First-principles data

r2SCAN meta-GGA predicts that Bi3AlO6 [R3] (remark: doubtful: it includes the strain energy of another functional's geometry) has an E_f of -1.61 eV atom⁻¹.
SevenNet-l3i5 (machine-learned potential) gives ScInAl2N4 [Imma] (Imma order with 46% unlike pairs) an E_f of -0.92 eV atom⁻¹.
DFT (PBE) gives ordered Sn0.25Ge0.75 [C2/m] an E_f of 0.04 eV atom⁻¹.
DFT (PBEsol) gives Bi1 Te1 Th1 [P4/nmm] an E_f of -0.94 eV atom⁻¹.
DFT (PBE) gives Mo3ReS8 [Imm2] (remark: doubtful: it includes the strain energy of another functional's geometry) an E_f of -0.73 eV atom⁻¹.
DFT (PBEsol) gives Al3 In3 P2 Sb4 [P3m1] an E_f of -0.14 eV atom⁻¹.
PET-OMAD-S (machine-learned potential) predicts that Br3 Ge1 Mg2 P1 [P4/mmm] has an E_f of -0.89 eV atom⁻¹.
DFT (PBE) predicts that rhombohedral BaTiO3 [R3m] has an E_f of -3.10 eV atom⁻¹. Experiment gives BaTiO3 (P4mm) a formation enthalpy of -1660 kJ/mol (298 K, Barin's thermochemical tables).
DFT (PBE) gives C1 Hf2 Mo2 N3 [P-6m2] (remark: doubtful: it includes the strain energy of another functional's geometry) an E_f of -0.72 eV atom⁻¹.
PET-OMat-S (machine-learned potential) gives Al2 Cu1 Rh1 [P4/mmm] an E_f of -0.64 eV atom⁻¹.
r2SCAN meta-GGA gives ordered Hf0.25Zr0.75O2 [C222] an E_f of -3.79 eV atom⁻¹.
DFT (PBE) gives SiGe [P63/mmc] an E_f of 0.35 eV atom⁻¹.
DFT (PBE) gives Li1 Pt2 Zn1 [P4/mmm] an E_f of -0.55 eV atom⁻¹.
DFT (PBEsol) gives C1 Ge1 Pb1 Sn1 [P3m1] (remark: doubtful: it includes the strain energy of another functional's geometry) an E_f of 0.75 eV atom⁻¹.
DFT-LDA gives SnBiSbS4 [R3m] an E_f of -0.54 eV atom⁻¹.
LAK predicts that C1 Mo2 N2 Nb1 [Pm] (remark: doubtful: it includes the strain energy of another functional's geometry) has an E_f of -0.48 eV atom⁻¹.
PET-OMat-S (machine-learned potential) predicts that MnCo2 [P-3m1] has an E_f of 0.07 eV atom⁻¹.
SevenNet-l3i5+D3(BJ) (machine-learned potential) predicts that LaAlO3 [P3m1] has an E_f of -2.85 eV atom⁻¹. Experiment gives La2Al2O6 (R-3c) a formation enthalpy of -3588 kJ/mol (298 K).
PET-OMat-S (machine-learned potential) predicts that WHfSe4 [P3m1] (remark: doubtful: it includes the strain energy of another functional's geometry) has an E_f of -0.73 eV atom⁻¹.
r2SCAN meta-GGA gives O3 W1 [P-42_1m] (remark: doubtful: it includes the strain energy of another functional's geometry) an E_f of -2.30 eV atom⁻¹. Experiment gives O3 W1 (yellow, P21/c) a formation enthalpy of -840 kJ/mol (298 K).
PET-OMAD-S (machine-learned potential) predicts that Sn3SiC4 [P-43m] has an E_f of 0.57 eV atom⁻¹.
DFT (PBE) predicts that Hf1 O8 Si1 Zr2 [I-4m2] has an E_f of -3.16 eV atom⁻¹.
DFT (PBEsol) predicts that Ge2 O8 Si1 Zr1 [C2] has an E_f of -2.35 eV atom⁻¹.
MACE-MPA-0 (machine-learned potential) gives B4 In1 Ta1 [Pmmm] an E_f of 0.13 eV atom⁻¹.